{"formula": "tetragonal Ag3PO4", "sg": "I-42m, tetragonal", "xc": "r2SCAN", "volume [Å³/atom]": 14.3, "experimental value": "Ag3PO4 (P-43n): volume 13.68 Å³/atom (diffraction)"}
{"formula": "tetragonal ZnPb4S5", "sg": "I-4m2, tetragonal", "xc": "PBEsol", "volume [Å³/atom]": 30.7}
{"formula": "Ga2AlB2P5", "sg": "Cm", "xc": "SOGGA11", "volume [Å³/atom]": 16.4}
{"formula": "hexagonal W3Ti3Ge2Si", "sg": "P-62m, hexagonal", "xc": "PBEsol", "volume [Å³/atom]": 15.1}
{"formula": "rhombohedral LaCl2Br", "sg": "R-3m, rhombohedral", "xc": "rVV10", "volume [Å³/atom]": 27.9}
{"formula": "monoclinic PtHfSrBaO6", "sg": "Cm, monoclinic", "xc": "PBEsol", "volume [Å³/atom]": 13.2}
{"formula": "trigonal Ti3S2Se3Te", "sg": "P3m1, trigonal", "xc": "rVV10", "volume [Å³/atom]": 22.4}
{"formula": "tetragonal GeS2", "sg": "I-42d, tetragonal", "case": "under 2 GPa", "xc": "r2SCAN", "volume [Å³/atom]": 22.3, "experimental value": "GeS2 (I-42d) at ambient pressure: volume 22.88 Å³/atom (diffraction)"}
{"formula": "rhombohedral ordered MgS0.25Se0.5Te0.25", "sg": "R3m, rhombohedral", "xc": "PBEsol", "volume [Å³/atom]": 26.9}
{"formula": "tetragonal ordered PdIn0.5Ga0.5", "sg": "P4/mmm, tetragonal", "xc": "TPSS", "volume [Å³/atom]": 16.1}
{"formula": "tetragonal InTa3", "sg": "P4/mmm, tetragonal", "xc": "SOGGA", "volume [Å³/atom]": 18.2}
{"formula": "orthorhombic ordered AlAs0.25P0.75", "sg": "Amm2, orthorhombic", "xc": "GFN1-xTB (tight binding)", "volume [Å³/atom]": 21.4}
{"formula": "monoclinic HgLi2GeS2Se2", "sg": "C2, monoclinic", "xc": "HSE06", "volume [Å³/atom]": 22.9}
{"formula": "Zr4V4SiGe3", "sg": "I4mm", "xc": "PET-MAD-S 1.6 (machine-learned potential)", "volume [Å³/atom]": 16.8}
{"formula": "tetragonal PtMn3As", "sg": "P-4m2, tetragonal", "xc": "TM", "remark": "doubtful: the cell isn't fully relaxed", "volume [Å³/atom]": 18.2}
{"formula": "WV2TaC4", "sg": "Pmm2", "xc": "PBEsol", "volume [Å³/atom]": 9.7}